Formula, Symmetry, System, experiment, Method, Remark, Result
Mg2MnOsO6, P21/c, -, -, PBE+U, -, max. atomic spin moment m_s 4.020 Bohr magnetons
Si2CGe, No. 8, -2.4% uniaxial strain parallel to [100], -, DFT (PBEsol), -, longest Ge–X distance (X = first-shell neighbor) 2.384 angstrom; mean transverse normal strain 0.661 %
diamond (carbon), -, -0.5% uniaxial strain parallel to [110], "unstrained C (Fd-3m): volume 5.67 Å³/atom (303 K, diffraction)", r²SCAN+D3(BJ), -, atomic volume 5.6 A^3/atom
cubic potassium hexafluorosilicate, -, under biaxial strain of +2% in the (001) plane, -, DFT (PBE), -, strain energy 1.308 meV/atom; direction-averaged in-plane stress σ_ip (positive for tension) 0.615 GPa
ordered Sc0.75In0.25N, No. 221, -, -, PBE+D2, -, CBM effective mass 0.31 mₑ
GeScInTe4, No. 160, -, -, rev-vdW-DF2, -, formation energy from the elements -0.52 eV/atom
RbYCdN2, P222, "+2.4% biaxial strain in the (100) plane, other dimensions held", -, PBE0@PBE, -, calculated smallest direct gap 1.731 eV
rock-salt magnesium sulfide, No. 225, -, highest zone-centre phonon 240 cm⁻¹ (infrared spectroscopy), DFT (PBEsol), without LO-TO splitting, ω_max(Γ) 255 1/cm